Computed values

| Crystal | Symmetry | System | Method | Remark | Formation energy [eV/atom] | measured |
|---|---|---|---|---|---|---|
| Ti2NF2Br | Pmmm, orthorhombic | - | PBEsol | - | -2.26 | - |
| GeBiSbTe4 | R3m, rhombohedral | 2D sheet, 1L | LDA | doubtful: it includes the strain energy of another functional's geometry | -0.08 | - |
| Mg3AsSb | Pmm2, orthorhombic | - | r2SCAN | - | -0.59 | - |
| NbCo3 | P63/mmc | - | WC | doubtful: it includes the strain energy of another functional's geometry | -0.23 | NbCo3 (phase not stated): formation enthalpy = -14.1 kcal/mol, or -0.153 eV/atom (298 K) |
| Al2In4Se3S3 | Cm, monoclinic | - | PBE+D3(BJ) | - | -0.58 | - |
| CdCuSe2 (cadmium copper selenide) | R3m, rhombohedral | - | PBE | doubtful: it includes the strain energy of another functional's geometry | -0.29 | - |
| H2Zn4AsPO10 | P1, triclinic | - | LDA | - | -1.80 | - |
| Bi4O4TeSe | Cmmm, orthorhombic | - | SevenNet-0 (machine-learned potential) | - | -0.98 | - |
| InGa2As3 (indium gallium arsenide) | Cm, monoclinic | - | r2SCAN | - | -0.42 | - |
| Co3NiSiGe | Pm | - | MACE-MPA-0 (machine-learned potential) | - | -0.33 | - |
| SnGe2N4 | P2_1/m, monoclinic | - | RPBE | doubtful: it includes the strain energy of another functional's geometry | 0.32 | - |
| intermetallic Ba2Sn | Pnma, orthorhombic | - | PET-OMAD-S+D3(BJ) (machine-learned potential) | doubtful: it relaxed to a cell whose proportions differ from the given one's by over 8% | -0.69 | - |
| VWS2Se2 | P3m1, trigonal | - | r2SCAN | doubtful: it includes the strain energy of another functional's geometry | -0.86 | - |
| Li2TaNbO6 | R3 | - | MS2 | doubtful: it includes the strain energy of another functional's geometry | -2.63 | - |
| willemite-II silicon nitride | - | - | PBEsol | - | -1.14 | Si3N4 (β, P63): formation enthalpy = -827.8 kJ/mol |
| indium(III) oxide (In2O3) | Pbcn, orthorhombic | - | PBEsol | doubtful: it includes the strain energy of another functional's geometry | -1.65 | In2O3 (C-M2O3 type, Ia-3): formation enthalpy = -926 kJ/mol (298 K) |
| Au2SiPSb | Amm2, orthorhombic | - | r2SCAN | doubtful: it includes the strain energy of another functional's geometry | 0.24 | - |
| Sb2SSeTe | R3m, rhombohedral | 2D sheet, 1L | PBE+D3(BJ) | - | -0.16 | - |
| In3GaTe2Se2 | C2 | - | MACE-MPA-0 (machine-learned potential) | - | -0.40 | - |
| HfP | Fm-3m | - | r2SCAN | doubtful: it includes the strain energy of another functional's geometry | -1.37 | - |
| Sn2Ge2Te3Se | Pm | - | rev-vdW-DF2 | - | -0.19 | - |
| GaAlB2As4 | P-42m, tetragonal | - | PET-MAD-S 1.6 (machine-learned potential) | - | -0.11 | - |
| KTO (KTaO3) | R-3, rhombohedral | - | r2SCAN | - | -2.90 | KTaO3 (perovskite, Pm-3m): formation enthalpy = -1408 kJ/mol (powder, calorimetry) |
| MgCd2O3 | Cm | - | SevenNet-l3i5 (machine-learned potential) | - | -1.53 | - |